Volume: calculated and measured

C4H16ClN8NpO6 (C2/c)
- calculated, r²SCAN+rVV10: 9.59 Å³/atom
- measured: 10.12 Å³/atom (diffraction)

C10H6B2N4F4 (C2/m)
- calculated, HSE06+D3: 10.55 Å³/atom
- calculated, r²SCAN+D3(BJ): 10.3 Å³/atom
- calculated, rVV10: 10.3 Å³/atom
- measured: 11.02 Å³/atom (295 K, diffraction)
- measured: 10.73 Å³/atom (150 K, diffraction)

Li13Si4 (Pbam)
- calculated, r2SCAN meta-GGA: 15.6 Å³/atom
- measured: 15.83 Å³/atom (diffraction)

C16H14 (C2/c)
- calculated, r²SCAN+rVV10: 7.93 Å³/atom
- measured: 8.54 Å³/atom (223 K, diffraction)

BaCl2 (Pnma)
- calculated, r2SCAN meta-GGA: 29.65 Å³/atom
- calculated, DFT-LDA: 26.9 Å³/atom
- calculated, GGA-PBEsol: 28.21 Å³/atom
- measured: 29.24 Å³/atom (diffraction)

C18H16 (C2/c)
- calculated, r²SCAN+rVV10: 8.49 Å³/atom
- measured: 9.17 Å³/atom (296 K, diffraction)

PrAlGe (I41md)
- calculated, r2SCAN meta-GGA: 22.67 Å³/atom
- calculated, DFT-LDA: 20.97 Å³/atom
- calculated, GGA-PBEsol: 21.61 Å³/atom
- measured: 22.07 Å³/atom (diffraction)

YCrO4 (I41/amd)
- calculated, PBE0: 13.09 Å³/atom
- calculated, DFT-LDA: 12.59 Å³/atom
- calculated, GGA-PBE: 13.45 Å³/atom
- measured: 13.17 Å³/atom (diffraction)

triclinic CaHPO4 (P1)
- calculated, r2SCAN meta-GGA: 11.05 Å³/atom
- measured: 11.05 Å³/atom (diffraction)

Nb (Im-3m)
- calculated, PBE0: 17.98 Å³/atom
- calculated, GGA-PBE: 18.1 Å³/atom
- calculated, HSE06 hybrid DFT: 17.91 Å³/atom
- measured: 17.98 Å³/atom (diffraction)
- measured: 18.56 Å³/atom (diffraction)
- measured: 18.07 Å³/atom (diffraction)

Sr2YFe3O8 (P4/mmm)
- calculated, r²SCAN+U: 12.49 Å³/atom
- calculated, r2SCAN meta-GGA: 12.34 Å³/atom
- calculated, PBE+U: 12.85 Å³/atom
- measured: 12.52 Å³/atom (diffraction)

cubic ZrPt3
- calculated, r²SCAN+rVV10: 16.18 Å³/atom
- calculated, r2SCAN meta-GGA: 16.27 Å³/atom
- calculated, GGA-PBEsol: 15.96 Å³/atom
- measured: 15.88 Å³/atom (diffraction)